Simulation summary

At the r²SCAN level, epsilon-Fe$_{5}$Al$_{8}$ shows a magnetic moment per atom of 0.00 μ_B/atom. According to r²SCAN, WNiP (P$\bar{6}$2m, no. 189) has an average volume per atom of 12.2 Å³ per atom. At the r²SCAN level, Ba2V2Se5 (Pnma) shows a mass density of 4.94 g/cm3, a formation energy with respect to competing phases of 114 meV per atom, an E$_{coh}$ of 4.40 eV atom⁻¹ and a density of states at the Fermi level of 0.41 per eV per atom. According to r²SCAN+U, MnSbO4 (I41md) (remark: the magnetic order is undecided) has a maximum atomic magnetic moment μ$_{max}$ of 3.40 μB, a magnetic polarization J of 0.71 T, a modulus of the electron spin polarization P(E$_{F}$) of 100 % and a lowest energy among non-FM spin configurations, referenced to FM of 1.9 meV per magnetic atom. In the lab, Al2SiO5 (Pnma) shows a band gap of 9.1 eV (single crystal, XPS valence edge plus core-level electron energy loss onset). According to HSE06, Al$_{2}$SiO$_{5}$ (C2/c, no. 15) has a calculated direct band gap of 7.93 eV. According to r²SCAN+U, Mg2FeGaMo2O8 (Pmma) has a maximum atomic magnetic moment μ$_{max}$ of 3.77 μB, a magnetic polarization J of 0.00 T and a lowest energy among non-FM spin configurations, referenced to FM of -174.8 meV per magnetic atom. At the r²SCAN+U level, SrLaFeMoO$_{6}$ (P$\bar{4}$2c, no. 112) shows an average volume per atom of 12.5 Å³ per atom. According to r²SCAN, LaAl$_{4}$Si$_{3}$ (P$\bar{6}$m2, no. 187) has a magnetic moment per atom of 0.00 μ_B/atom. At the r²SCAN level, Nb6TcBi (Pm-3) shows a bulk elastic modulus of 187 GPa. According to r²SCAN+rVV10, Zn$_{2}$GaO$_{3}$(NO$_{3}$) (P$\bar{1}$, no. 2) has a mass density of 4.58 g/cm3 and an E$_{coh}$ of 4.10 eV atom⁻¹. According to r²SCAN+D4, Ag$_{2}$Bi$_{4}$Se$_{7}$ (P$\bar{3}$m1, no. 164) has an average volume per atom of 28.1 Å³ per atom. At the r²SCAN level, MgHf$_{3}$Mo (P4/nmm, no. 129) shows a magnetic moment per atom of 0.05 μ_B/atom. According to a learned potential, on a structure that the potential relaxed and DFT didn't, AgCaO2 (C2/m) has a MLIP-relaxed volume (no DFT relaxation) of 13.38 Å³ per atom, an E$_{f}$ (MLIP energy and geometry, not DFT-relaxed) of -1.618 eV atom⁻¹ and a ML-potential decomposition energy (negative if stable, structure relaxed by the potential and not by DFT) of 91 meV per atom. According to r²SCAN+rVV10, InGaGe$_{2}$Te(105) surface (I$\bar{4}$m2, no. 119) has a surface formation energy of 0.82 J m⁻². Experimentally, MgIn2S4 (Fd-3m) has a volume of 21.80 Å³/atom (diffraction). According to r²SCAN, MgIn2S4 (Imma) has an average volume per atom of 22.2 Å³ per atom. According to r²SCAN, TiMo3N4 (P-3m1) has a bulk elastic modulus of 350 GPa. At the r²SCAN+rVV10 level, FeTa$_{3}$N$_{6}$ (R$\bar{3}$, no. 148) (remark: the magnetic order is undecided) shows a maximum atomic magnetic moment μ$_{max}$ of 3.73 μB, a magnetic polarization J of 0.32 T, a modulus of the electron spin polarization P(E$_{F}$) of 100 % and a lowest energy among non-FM spin configurations, referenced to FM of 1 meV per magnetic atom. According to r²SCAN, LaBeSi$_{2}$ (C2/m, no. 12) has a mass density of 4.42 g/cm3, an E$_{coh}$ of 4.71 eV atom⁻¹ and a density of states at the Fermi level of 0.312 per eV per atom. According to r²SCAN+U, KAgFeF$_{6}$ (I$\bar{4}$, no. 82) has a formation enthalpy of -2.31 eV atom⁻¹. At the r²SCAN+U level, LiMg6CrV6O14 (R-3) shows a mass density of 4.57 g/cm3 and a formation energy with respect to competing phases of 37 meV per atom. At the the RPA on formation and cohesion (on r²SCAN's orbitals) level, SrIn2 (P63/mmc) shows an atomisation energy per atom within the random phase approximation (RPA) of 2.67 eV atom⁻¹. At the r²SCAN level, FeCo$_{2}$RhPd$_{2}$ (Amm2, no. 38) shows an average volume per atom of 13.2 Å³ per atom. At the r²SCAN+U level, ZnNi$_{2}$GeO$_{5}$ (C2/m, no. 12) shows a magnetic moment per atom of 0.00 μ_B/atom. According to r²SCAN, CaMnBeP2 (P3m1) has a maximum atomic magnetic moment μ$_{max}$ of 3.62 μB, a magnetic polarization J of 0.00 T and a lowest energy among non-FM spin configurations, referenced to FM of -283 meV per magnetic atom.